| Compound | Symmetry | Case | Functional | Remark | Result | experiment |
|---|---|---|---|---|---|---|
| ordered Mo₀.₂₅W₀.₇₅Se₂ | - | nanosheet, cell parameters taken from MoW₃S₈ | DFT-PBEsol | - | electron band mass 2.62 m0 | - |
| CoPt2NiAl4 | Pm | - | DFT-r2SCAN | - | formation energy -0.79 eV/atom | - |
| NaLaAsI | P4/mmm, tetragonal | - | DFT-r2SCAN | - | cell volume per atom 31.4 A^3/atom | - |
| Ni₃Ir | Pmm2, orthorhombic | - | DFT-PBEsol | doubtful | magnetic moment per atom 0.51 μB per atom | - |
| Y2PdInPb4 | P4/mmm | - | DFT-PBEsol | - | ρ 10.40 g/cc; mean nearest-neighbour distance 3.184 Å; cell parameter a 4.701 Å; c 8.867 Å; average Pb-site bond length (12 nearest neighbors) 3.263 Å | - |
| TaVO₅ | I4mm, tetragonal | - | PW91 | doubtful: it includes the strain energy of another functional's geometry | formation energy -2.41 eV/atom | - |
| SiO2 | Ama2 | -1% biaxial strain in the (100) plane | HSE06@PBE | - | calculated minimum vertical band gap 7.541 eV | unstrained SiO2 (P42/mnm): optical gap 8.75 eV (single crystal, 290 K, optical absorption threshold) |
| BiFe₂SbO₆ | Cm, monoclinic | - | DFT-PBE | - | maximum local spin moment 3.924 Bohr magnetons | - |
| MnFeO₂ | I4₁/amd, tetragonal | - | DFT-PBE | - | magnetic moment per atom 2.14 μB per atom | - |
| TiCoCuAl | P4mm, tetragonal | (001) in-plane biaxial strain of +1.6%, no out-of-plane cell relaxation | vdW-DF-cx | - | near-Fermi-level density of states (DOS, window half-width ≈ 0.2 eV) 0.733 states/eV per atom; Fermi-surface average of v_F 2.952 10⁵ m/s | - |
| NaSbSeTe | P3m1, trigonal | - | DFT-PBEsol | - | cell parameter a 5.002 Å; c 6.179 Å; ρ 4.357 g/cc; mean nearest-neighbour distance 2.815 Å | - |
| wurtzite zinc monosulfide | P6₃mc, hexagonal | - | DFT-PBEsol | - | total-energy difference E − E_P3m1 1.99 meV/atom | - |
| spinel cadmium thioindate | - | - | HSEsol | - | calculated minimum vertical band gap 2.334 eV | smallest direct gap 2.62 eV (spinel, 300 K, allowed transition, optical) |
| rock-salt zirconium(III) nitride | Fm-3m, cubic | under uniaxial strain of +3% in the [111] direction | PET-OMat-S (machine-learned potential) | - | cell volume per atom 12.3 A^3/atom | unstrained ZrN (Fm-3m): volume 11.99 Å³/atom (diffraction) |
| cupric selenate | Cmcm, orthorhombic | under uniaxial strain of -1.5% in the [100] direction | DFT-PBEsol | - | magnetic moment per atom 0.17 μB per atom | - |
| SnCdBi₄Te₈ | - | nanosheet | DFT-r2SCAN | - | calculated VBM–CBM gap 0.39 eV | - |
| Cd5ZnS3Se3 | P3m1 | +0.5% biaxial strain in the (0001) plane | PBE+D4 | - | energy relative to the unstrained structure 0.352 meV/atom; ⟨σ_∥⟩ (tension positive) 0.405 GPa | - |
| TbNiO3 | Pnma | - | PBE+U | - | formation energy -2.51 eV/atom | - |
| vanadium(V) sulfide | P2/m, monoclinic | at 1.5 GPa | DFT-PBE | - | cell volume per atom 21.5 A^3/atom | - |
| Sn₃Al | P4/mmm, tetragonal | - | PET-OMAD-S (machine-learned potential) | without LO-TO splitting | highest-frequency Γ mode without LO–TO splitting 189 cm^-1 | - |
| Na₂CuP | Cmcm, orthorhombic | under uniaxial strain of +1.2% in the [100] direction | BLYP+D3 | - | electron band mass 0.26 m0 | - |
| wurtzite SiGe | P63mc | +2.4% biaxial strain in the (0001) plane | DFT-r2SCAN | - | out-of-plane strain normal to (0001) -0.539 % | - |
| wurtzite gallium monophosphide | P6₃mc, hexagonal | -2% equibiaxial strain in (10-10) | GW (G₀W₀@PBEsol) | - | calculated VBM–CBM gap 1.76 eV | GaP (P63mc): band gap 2.19 eV (nanostructure, film, 10 K, photoluminescence excitation) |
| SnPtS4 | P3m1 | - | PBE+D3(BJ) | - | cell volume per atom 20.5 A^3/atom | - |